Simulation summary

* PbFCl-type lanthanum fluorosulfide: DFT (r2SCAN) volume 19.1 Å³ per atom [expt.: volume = 18.96 Å³/atom (diffraction)]
* Ti3As4Se2S4 in P-3m1: DFT (r2SCAN) volume 22.5 Å³ per atom
* Zn recoil in GaP under −2% strain: PBE (frozen lattice) displacement threshold 7.86 eV, least electron energy that displaces 196 keV, energy of the Frenkel pair 6.40 eV, barrier against return 1.46 eV
* AcPdBiSb in P4/nmm: DFT (r2SCAN) energy of formation -0.92 eV per atom
* NV⁻ in 3C-SiC with side C+C at (+2, +0.6, 0)% strain: PBE spin-spin tensor zero-field splitting D 1418 MHz, rhombic splitting E 606 MHz
* LiZnAsO4 in R3: r2SCAN+rVV10 volume 12.6 Å³ per atom
* hexagonal strontium gallate in P6$_3$22: DFT (r2SCAN) density 4.61 g/cm³, energy above competing phases 90 meV/atom, cohesive energy 5.06 eV/atom
* matlockite (lead chlorofluoride) in P4/nmm: r2SCAN+rVV10 density 7.24 g/cm³, energy above competing phases -47 meV/atom, cohesive energy 3.86 eV/atom [expt.: density = 7.05 g/cm³ (matlockite)]
* monoclinic sodium yttrium chloride in P2$_1$/c: r2SCAN+rVV10 volume 24.3 Å³ per atom [expt.: volume = 25.23 Å³/atom (293 K, diffraction)]
* La2Sb3Te in P-4m2, (110) surface: r2SCAN+rVV10 work function 3.80 eV
* Ge: the Ge(001) surface with 3 O and 2 H added, structure 0f3954: PBEsol energy from the start 0.78 eV
* cubic intermetallic NiHg in Pm$\bar{3}$m: DFT (PBE) net moment 0.00 μB per atom
* H-Si-CH$_2$-Si-OH dimer configuration subjected to a strain of +2%: DFT (PBE) strain and crowding energy -0.01 eV per dimer, ionisation energy 4.74 eV
* trigonal lithium lutetium copper phosphide Li$_2$Lu$_2$Cu$_2$P$_3$(0001) surface in P$\bar{3}$m1: DFT (r2SCAN) surface energy 0.98 J/m²
* wurtzite InN in P63mc: r2SCAN+rVV10 net moment 0.00 μB per atom
* rhombohedral bismuth cadmium gallium oxide BiCd$_2$GaO$_6$ in R3: hybrid DFT (HSE06) calculated least direct gap 1.93 eV